* Na2ScO6I (space group R-3): MACE-MPA-0 (machine-learned potential) (remark: without LO-TO splitting) ω_max(Γ) 732 cm^-1
* CuAsS (space group #164): HISS atomic volume 19.3 Å3/atom; vs lab value: CuAsS (Pnma): volume = 19.37 Å³/atom (diffraction)
* MgNi2In (space group #123): r²SCAN resistivity ρ at 300 K 7.7 μΩ cm
* Zr2Ti3MoC6 (space group #123): GAM computed band gap 0.00 eV
* Mg3BN3 (magnesium boron nitride) (space group #176): LDA bulk modulus 148 GPa
* HgPSeS2 (space group #12): HSE06+D3 computed E_g^dir 1.809 eV
* PbGe4Si (space group P3m1): MACE-MPA-0 (machine-learned potential) bulk modulus 58 GPa
* GaB2P3 (space group #44): MS-PBEl formation energy per atom -0.31 eV per atom
* BaSrFe2S6 (space group Fm-3m): HSE12s computed band gap 0.00 eV
* Cd4Hg3S6Se (space group R3m), at 1 GPa: r²SCAN length of lattice vector a 4.174 angstrom, unit-cell edge length c 71.53 angstrom, mass per unit volume 6.104 g/cc, ⟨d_NN⟩ 2.546 angstrom
* GeSi3 (space group P-6m2): PET-MAD-S 1.6 (machine-learned potential) lowest zone-center optical phonon frequency (negative if imaginary) 73.26 cm^-1
* Au4Si (space group Im-3m): LDA DOS near E_F (about ±0.2 eV) 0.297 states/eV per atom
* RbK2Bi (space group #225): GGA-PBEsol (remark: without LO-TO splitting) ω_max(Γ) 108 cm^-1
* BeCd2Se3 (space group #156): GGA-PBEsol (remark: doubtful: two programs disagree under PBEsol) κ_L,c(300 K) 2.473 W/(m K)
* Mg3Y6Cu2Ni (space group #65): r²SCAN formation energy per atom -0.20 eV per atom
* Y2O3 (space group P63/mmc): BLYP (remark: without LO-TO splitting) ω_max(Γ) 561 cm^-1; vs lab value: Y2O3 (Ia-3): highest zone-centre phonon = 592 cm⁻¹ (powder, Raman)
* MgTi2Cr (space group #123): r²SCAN lowest zone-center optical phonon frequency (negative if imaginary) 109.7 cm^-1
* FeIr5 (space group #65): LDA net spin moment 0.00 μB/atom
* 10H-zinc sulfide, -0.75% biaxial strain in the (11-20) plane: HSE computed band gap 3.42 eV; vs lab value: unstrained ZnS (cubic, F-43m): band gap = 3.67 eV (298 K)
* CsK2Br3 (space group Immm): TASK computed band gap 7.63 eV
* TiTeSe (space group #8): r²SCAN+D3(BJ) DOS near E_F (about ±0.4 eV) 0.389 states/eV per atom, max. Γ phonon freq. (computed cell) 289.2 cm^-1, TiTe2–TiSe2 mixing energy (P-3m1 endmembers as reference) 10.42 meV atom⁻¹
* PtGe2 (platinum digermanide) (space group #58), +2% biaxial strain in the (001) plane, other dimensions held: GGA-PBEsol DOS near E_F (about ±0.2 eV) 0.380 states/eV per atom, ΔE vs. the undeformed cell 15.14 meV atom⁻¹, mean in-plane stress (negative in compression) 6.577 GPa
* Cs2YLuS4 (space group P-3m1): GGA-PBEsol elastic constant C33 94.64 GPa, elastic constant C44 26.56 GPa, Hill-averaged Poisson ratio 0.249, longitudinal wave speed c_L in a polycrystal 4.090 km/s, transverse acoustic velocity v_T in polycrystalline form 2.364 km/s, elastic Debye temperature θ_D 259.6 K
* Zn3Se2Te (space group #44): MN15-L effective mass of electrons 0.13 m_0